Simulation summary

TlFeF₄ (space group P2₁/c) by PBE → D_calc 5.68 g cm⁻³, energy above the lowest-energy combination of other phases 7 meV atom⁻¹, cohesive energy of the solid 4.01 eV/atom
TlGaTe2 (space group I4/mcm) by r2SCAN → magnetization M 0.00 μB per atom
SeBrF (space group P21) by r²SCAN+D4 → average volume per atom 25.5 Å3/atom
Lu₂TeO₆ (space group P-31c) by r2SCAN → D_calc 8.12 g cm⁻³, energy above the lowest-energy combination of other phases 94 meV atom⁻¹, cohesive energy of the solid 5.76 eV/atom
lepidocrocite (FeO(OH)) (space group Cmc2₁) by r²SCAN+U+rVV10 → formation energy from the elements -1.46 eV/atom [experiment: formation enthalpy -549.6 kJ/mol (at 298 K, by acid-solution calorimetry)]
TaNb₃O₅ (space group I-4m2) by r2SCAN → magnetization M 0.00 μB per atom
LiOsO4 (space group C2/m) by r²SCAN+rVV10 → average volume per atom 10.3 Å3/atom
BaPtIn₂ (space group Cmcm) by r2SCAN → average volume per atom 27.1 Å3/atom
LiLa₂TaO₆ (space group R-3) by G0W0 from r²SCAN → calculated E_g,dir − E_g (G0W0, no excitonic effects) 0.00 eV
CdZnCl₄ (space group P2/m) by HSE06+D3 → calculated direct gap E_g^dir 5.01 eV, D_calc 3.60 g cm⁻³
Li₆GeCN₂ (space group Imm2) by r²SCAN+rVV10 → calculated band gap 1.99 eV
Mg2Ti3N5 (space group I41/a) by r2SCAN → modulus of rigidity (G) 186 GPa, elastic modulus (E) 442 GPa
BaB₄O₇ (space group Pmn2₁) by G0W0 from r²SCAN, before the exciton → one-shot GW bandgap before subtracting the exciton binding energy 10.13 eV
SrB₃PO₈ (space group P3), spin polarization neglected by r2SCAN → average volume per atom 10.6 Å3/atom
Th₂IrN₂ (space group I4/mmm) by r2SCAN → D_calc 11.60 g cm⁻³, energy above the lowest-energy combination of other phases 436 meV atom⁻¹, cohesive energy of the solid 6.83 eV/atom, density of states at the Fermi level 0.57 per eV per atom
BaSrSiO4 (space group P3m1) by HSE06 → calculated band gap 5.92 eV
cubic double perovskite Ba₂YbTaO₆ by r2SCAN → highest magnetic moment on any atom 0.94 μ_B, volume magnetization μ_0M 0.08 T, energy advantage of parallel spin alignment over the best alternative arrangement 1 meV per magnetic atom
BaAlGeH (space group P3m1) by r2SCAN → D_calc 4.59 g cm⁻³, energy above the lowest-energy combination of other phases -92 meV atom⁻¹, cohesive energy of the solid 3.60 eV/atom
RbAuO(O₂) (space group C2/c) by r2SCAN → D_calc 5.36 g cm⁻³, energy above the lowest-energy combination of other phases 87 meV atom⁻¹, cohesive energy of the solid 3.17 eV/atom
Ni2B (space group I4/mcm) by PBE → formation energy from the elements -0.29 eV/atom [experiment: formation enthalpy -63.8 kJ/mol (tetragonal, 298 K)]
Li₄AlNbO₆ (space group C2) by r2SCAN → calculated direct gap E_g^dir 4.35 eV
PdSn4 (space group Ccce), compare: mixture by LDA against the same mixture → formation energy with respect to competing phases (LDA) -24 meV atom⁻¹
LiBi₃O₆ (space group R3) by r²SCAN+D4 → magnetization M 0.00 μB per atom
La2AgIn (space group Fm-3m) by PBE → magnetization M 0.09 μB per atom
ZrGeTe (space group P4/nmm) by r²SCAN+rVV10 → D_calc 7.13 g cm⁻³, energy above the lowest-energy combination of other phases -57 meV atom⁻¹, density of states at the Fermi level 0.14 per eV per atom [experiment: density 7.66 g/cm³ (tetragonal, X-ray density)]
CdAl₂SeS₃ (space group Pc) by r²SCAN, static, by perturbation theory → zero-frequency second-order non-linear optical coefficient d of the powder 5.30 pm/V, largest static nonlinear optical coefficient d for parallel polarisations 9.02 pm/V
W₉Os₂C₇ (space group R-3m) by r2SCAN → calculated band gap 0.00 eV
Ti₂N₂ICl (space group P2₁/m) by rev-vdW-DF2 → formation energy from the elements -1.48 eV/atom
La₂TaN₃S (space group P4/nmm) by PBE → average volume per atom 16.8 Å3/atom
CsCdBrCl₂ (space group P4/mmm) by DD-RSH-CAM with spin-orbit coupling → calculated excess of the smallest direct bandgap over the fundamental bandgap at the DD-RSH-CAM level 0.44 eV
KCl3 (space group C2/m) by r2SCAN → average volume per atom 34.0 Å3/atom
AuInP₂ (space group C222₁) by HSE06 → calculated band gap 2.25 eV